Calculated properties

- cristobalite-type germania in P41212, (110) plane strained biaxially by +3%, remaining dimensions unchanged: DFT (PBEsol) static k value 5.5; vs experimental value: unstrained GeO2 (P42/mnm): static permittivity 14.5 (single crystal, in the basal plane, infrared reflectance)
- CClLaN2 in P21/m: DFT (r2SCAN) static k value 13.8
- CuPS3 in P42/mnm, +2.4% [001] uniaxial strain: DFT (r2SCAN) static k value 8.6
- Cl6SnZr in R-3: r2SCAN+D3(BJ) static k value 48.6